Calculated properties

With RPBE, we obtain for Pd2AgGa (space group P4/mmm, tetragonal) (compare: mixture) a volume in RPBE of 16.20 Å³ per atom and a formation energy in RPBE of -0.424 eV per atom.
With RPBE, we obtain for TiMoB4 (space group P6/mmm, hexagonal) (compare: mixture) a volume in RPBE of 8.78 Å³ per atom and a formation energy in RPBE of -0.673 eV per atom.
With RPBE, we obtain for ordered W0.8Mo0.2C (space group P-6m2, hexagonal) (compare: mixture) a volume in RPBE of 10.62 Å³ per atom and a formation energy in RPBE of -0.097 eV per atom.
With RPBE, we obtain for NaNbO3 (space group Pm-3m) (compare: structure) a volume in RPBE of 12.82 Å³ per atom and a formation energy in RPBE of -2.337 eV per atom. As measured, it has a volume of 12.24 Å³/atom (diffraction). As measured, NaNbO3 (Pbcm) has a formation enthalpy of -1315.9 kJ/mol (298 K).
Calculations on rhombohedral copper(I) ferrite (compare: mixture) with RPBE yield a volume in RPBE of 12.06 Å³ per atom, a formation energy in RPBE of -0.813 eV per atom and a largest moment on an atom in RPBE of 3.72 μB. Experimentally, CuFeO2 (R-3m) has a volume of 11.41 Å³/atom (diffraction) and a formation enthalpy of -512.9 kJ/mol (298 K).
Calculations on LiSrVO4 (space group P21/c) (compare: mixture) with RPBE yield a volume in RPBE of 14.69 Å³ per atom and a formation energy in RPBE of -2.565 eV per atom.
With RPBE, we obtain for Ba2InO2N (space group Cmc2_1, orthorhombic) (compare: mixture) a volume in RPBE of 19.99 Å³ per atom and a formation energy in RPBE of -1.390 eV per atom.
With RPBE, we obtain for BaRh2Zn (space group R-3m) (compare: structure) a volume in RPBE of 20.27 Å³ per atom and a formation energy in RPBE of -0.262 eV per atom.
Calculations on Lu3Ni2TaO9 (space group P2_12_12_1, orthorhombic) (compare: mixture) with RPBE yield a volume in RPBE of 11.88 Å³ per atom, a formation energy in RPBE of -2.419 eV per atom and a largest moment on an atom in RPBE of 1.49 μB.
With RPBE, we obtain for Ce3Si2B12 (space group Cmmm, orthorhombic) (compare: elements) a volume in RPBE of 11.85 Å³ per atom, a formation energy in RPBE of -0.532 eV per atom and a largest moment on an atom in RPBE of 0.68 μB.
Calculations on Ir3Si (space group I4/mcm) (compare: mixture) with RPBE yield a volume in RPBE of 14.16 Å³ per atom and a formation energy in RPBE of -0.364 eV per atom. In the lab, Ir3Si (I4/mcm) shows a formation enthalpy of -36.7 kcal/mol (298 K).
Calculations on Cu2TeS3 (space group Cm) (compare: mixture) with RPBE yield a volume in RPBE of 34.50 Å³ per atom and a formation energy in RPBE of -0.074 eV per atom.
Calculations on Li2AgBi (space group F-43m) (compare: mixture) with RPBE yield a volume in RPBE of 20.85 Å³ per atom and a formation energy in RPBE of -0.350 eV per atom. In the lab, it shows a volume of 19.10 Å³/atom (diffraction).
With RPBE, we obtain for Mn11SiO24 (space group P2, monoclinic) (compare: mixture) a volume in RPBE of 9.41 Å³ per atom, a formation energy in RPBE of -1.568 eV per atom and a largest moment on an atom in RPBE of 2.36 μB.
Calculations on ordered WTe1.5Se0.5 (space group R3m, rhombohedral) (compare: mixture) with RPBE yield a volume in RPBE of 33.96 Å³ per atom and a formation energy in RPBE of -0.163 eV per atom.
With RPBE, we obtain for TmRu3B2 (space group P6/mmm, hexagonal) (compare: mixture) (remark: 4f levels left out) a volume in RPBE of 13.31 Å³ per atom and a formation energy in RPBE of -0.472 eV per atom. Experiment gives it a volume of 12.97 Å³/atom (diffraction).
With RPBE, we obtain for spinel monocalcium ferrite (compare: mixture) a volume in RPBE of 12.74 Å³ per atom, a formation energy in RPBE of -1.557 eV per atom and a largest moment on an atom in RPBE of 3.72 μB. As measured, CaFe2O4 (Pnma) has a formation enthalpy of -363.47 kcal/mol (single crystal, 298 K).
With RPBE, we obtain for pyrophyllite dehydroxylate (Al2Si4O11) (compare: mixture) a volume in RPBE of 15.30 Å³ per atom and a formation energy in RPBE of -2.673 eV per atom. Measurements on Al2Si4O11 (P-1) find a volume of 13.02 Å³/atom (diffraction).
Calculations on MgCuAl2 (space group Cmcm) (compare: elements) with RPBE yield a volume in RPBE of 17.06 Å³ per atom and a formation energy in RPBE of -0.180 eV per atom. In the lab, it shows a volume of 16.55 Å³/atom (diffraction) and a formation enthalpy of -63.3 kJ/mol.
With RPBE, we obtain for CsRb2HfF7 (space group P4/mbm, tetragonal) (compare: mixture) a volume in RPBE of 23.47 Å³ per atom and a formation energy in RPBE of -3.211 eV per atom.
Calculations on LiMgSbO4 (space group C2/m) (compare: mixture) with RPBE yield a volume in RPBE of 11.19 Å³ per atom and a formation energy in RPBE of -1.761 eV per atom.
Calculations on NaInF4 (space group I4_1/amd, tetragonal) (compare: structure) with RPBE yield a volume in RPBE of 13.32 Å³ per atom and a formation energy in RPBE of -2.456 eV per atom.
Calculations on Sc3Pt3AlSi2 (space group P-62m, hexagonal) (compare: mixture) with RPBE yield a volume in RPBE of 17.06 Å³ per atom and a formation energy in RPBE of -1.133 eV per atom.
With RPBE, we obtain for TmPd2Sb (space group Fm-3m, cubic) (compare: mixture) (remark: 4f levels left out) a volume in RPBE of 19.93 Å³ per atom and a formation energy in RPBE of -0.837 eV per atom.